DFT results

La4Rh3 in I-43d; r2SCAN meta-GGA; average volume per atom 25.9 Å³/atom [experiment: volume = 25.70 Å³/atom (diffraction)]
lithium magnesium orthosilicate in I4̄2m; r2SCAN meta-GGA; ΔEf -2.79 eV/atom
AsCd₄Se₄Tl in Imm2; HSE06 hybrid DFT; computed minimum direct band gap 0.79 eV
GaIrMg in I4mm; r2SCAN meta-GGA; crystallographic density Dx 10.47 g/cm^3; cohesive energy 4.34 eV/atom; electronic density of states at the Fermi level N(EF) 0.33 per eV per atom
VBr3 in C2/c; HSE06 hybrid DFT; HSE06 band gap reduction on ferromagnetic spin alignment 0.31 eV; HSE06 energy gap of the FM spin configuration 2.22 eV
InO₃Sc in R3̄; r2SCAN meta-GGA; static relative permittivity 14.9
Mo₃NbTc₃ in P6̄m2; r²SCAN+rVV10; crystallographic density Dx 10.23 g/cm^3; energy relative to competing phases 149 meV per atom; cohesive energy 6.36 eV/atom; electronic density of states at the Fermi level N(EF) 1.00 per eV per atom
Cu₂O₅Y₂ in C2/c; r2SCAN meta-GGA (remark: the magnetic order is undecided); magnetic moment per atom 0.22 Bohr magnetons per atom